[PBEsol] LaScPd2InGa (P2/c, No. 13), superlattice with 2/2 periodicity: D(E) averaged from about 0.4 eV below to about 0.4 eV above E_F = 0.677 states/eV per atom
[r2SCAN] TiNiPt2AlGa (Pmm2, No. 25), superlattice with 2/2 periodicity: mean atomic volume = 14 A^3/atom
[HSE06] SrC2 (C2/m): lattice parameter along the a axis = 7.633 Å, b-axis lattice constant = 4.100 Å, c lattice constant = 7.811 Å, D_calc = 3.184 g/cc, average nearest-neighbor distance ⟨d_NN⟩ = 1.751 Å, ∠(a, c) of the conventional cell = 107.7 deg [observed: SrC2 (I4/mmm): density = 3.26 g/cm³ (X-ray density)]
[HSE12s] Pt2Mo-type MoNi2 (Immm, No. 71): D(E) averaged from about 0.4 eV below to about 0.4 eV above E_F = 0.454 states/eV per atom
[EAM (force field)] PtAuAg2 (P-3m1, No. 164), superlattice with 3/3 periodicity: mean atomic volume = 16 A^3/atom
[SevenNet-0+D3(BJ) (machine-learned potential)] Sr2Ag2Bi2Se3S3 (Pm, No. 6), superlattice with 1/1 periodicity: bulk modulus K = 40 GPa
[r2SCAN+D3(BJ)] WS2 (R-3m, No. 166): mean atomic volume = 18 A^3/atom [observed: WS2 (R3m): volume = 17.74 Å³/atom (diffraction)]
[SevenNet-0 (machine-learned potential)] LaCN2Br (P21/m, No. 11): mean atomic volume = 17 A^3/atom
[r2SCAN] Pt2AgGa (P4/mmm, No. 123): ΔE_f = -0.4 eV atom⁻¹
[HSE06] Ta4VW (Pmmm, No. 47), superlattice with 1/1 periodicity: ΔE_f = 0.0 eV atom⁻¹
[PET-OMAD-S (machine-learned potential)] Cd2SiGeN4 (I-4, No. 82), superlattice with 1/1 periodicity: Debye temperature from elastic constants = 485.9 K
[PBEsol] Cu2AlGaO4 (P2/c, No. 13), superlattice with 2/2 periodicity: G_H = 72.03 GPa, E_VRH = 189.9 GPa, Voigt-Reuss-Hill Poisson ratio ν_VRH = 0.318, longitudinal acoustic velocity (polycrystalline average) = 6.861 km/s, transverse acoustic velocity v_T in polycrystalline form = 3.542 km/s, Debye temperature from elastic constants = 540.8 K
[r2SCAN] PbSnSe2 (R3m, No. 160): mean atomic volume = 30 A^3/atom
[optB88-vdW] KNaCu2Te2 (P-3m1): computed energy band gap = 0.8 eV
[PBEsol+DMFT] CrRu2Ga2 (I4/mmm, No. 139): largest screened d-shell local moment in the paramagnetic phase = 2.212 Bohr magnetons, max. instantaneous d moment = 2.868 Bohr magnetons
[rev-vdW-DF2] Ge2Po2TeS (Pm), 1 + 1 superlattice: D_calc = 6.896 g/cc, average nearest-neighbor distance ⟨d_NN⟩ = 2.698 Å, lattice parameter along the a axis = 6.305 Å, b-axis lattice constant = 4.014 Å, c lattice constant = 7.138 Å, ∠(a, c) of the conventional cell = 105.5 deg